DFT results

Formula & Symmetry & Case & Method & Remark & Result & observed \\
\hline
MoPtS$_4$ & P2/m & - & rev-vdW-DF2 & - & V/N 19 A^3/atom & - \\
Fe2Pt3Pd3 & P-4m2 & - & PET-OMat-S (machine-learned potential) & - & bulk modulus B 172 GPa & - \\
hcp magnesium & - & under 8 GPa & r²SCAN & - & V/N 19 A^3/atom & Mg (P63/mmc) at ambient pressure: volume = 23.24 Å³/atom (diffraction) \\
L12 TiPd$_3$ & - & - & WC & doubtful & DOS within ~0.2 eV of E$_F$ 0.338 states/eV per atom & - \\
YFe$_4$Al$_8$ & I4/mmm & (001) in-plane biaxial strain of -1.6% & PET-OMat-S (machine-learned potential) & - & strain-induced change in total energy 7.257 meV per atom; average of the two in-plane principal stresses (tension taken as positive) -5.062 GPa & - \\
La2PN & P4/mmm & - & r²SCAN & - & Hill shear modulus 57.22 GPa; Young's modulus (Voigt–Reuss–Hill average) 142.2 GPa; c$_{11}$ 162.4 GPa; c$_{12}$ 61.77 GPa; c$_{13}$ 47.28 GPa; c$_{33}$ 192.8 GPa & - \\
Ge$_9$Si & R3m & - & MACE-MPA-0 (machine-learned potential) & - & wavenumber of the lowest-lying optical phonon at the Brillouin zone centre (negative if imaginary) 49.03 cm⁻¹ & - \\
KCdBi & P4/nmm & - & r²SCAN & - & Hill shear modulus 11.36 GPa; Young's modulus (Voigt–Reuss–Hill average) 29.09 GPa; c$_{11}$ 45.93 GPa; c$_{12}$ 12.32 GPa; c$_{13}$ 13.09 GPa; c$_{33}$ 32.07 GPa & - \\
rock-salt calcium selenide & Fm$\bar{3}$m & +2.4% uniaxial deformation along [111], cell otherwise fixed & PBE0 & - & theoretical band gap 3.8 eV & unstrained CaSe (NaCl structure, Fm-3m): band gap = 3.85 eV (2 K, indirect, X-Gamma) \\
tetragonal perovskite BTO & - & (001) in-plane biaxial strain of +1.5% & PBEsol & doubtful & n$_e$ − n$_o$ -0.077 & unstrained BaTiO3 (P4mm): size of the birefringence = 0.064 (single crystal, at 600 nm) \\
TiPt$_2$CoSi$_4$ & Pm & - & PBE & - & average distance from the Co site to its 10 nearest neighbors 2.586 Å & - \\
Rb$_3$ScV$_2$O$_8$ & P$\bar{3}$m1 & - & r²SCAN & - & maximum local spin moment 0.000 μ_B & - \\
GeSn$_2$N$_4$ & P2$_1$/m & (001) in-plane biaxial strain of +2% & PBE & - & strain-induced change in total energy 6.929 meV per atom; average of the two in-plane principal stresses (tension taken as positive) 3.608 GPa & - \\
indium monosulfide & Fm$\bar{3}$m & at the lattice parameters of InSe & LDA & without LO-TO splitting & ω$_{max}$(Γ) 78 cm⁻¹ & unstrained InS (Pnnm): highest zone-centre phonon = 317.6 cm⁻¹ (single crystal, 300 K, Raman scattering) \\
MoCo$_2$B$_4$ & Immm & +3% (010) biaxial strain, out-of-plane dimension fixed & PBEsol & - & average nearest-neighbor distance ⟨d$_{NN}$⟩ 1.977 Å; minimum first-shell coordination distance d$_{min}$ of B 1.834 Å; maximum distance from B to its first-shell neighbors 2.067 Å & - \\
WMoSe$_2$S$_2$ & P3m1 & - & GFN1-xTB (tight binding) & - & V/N 18 A^3/atom & - \\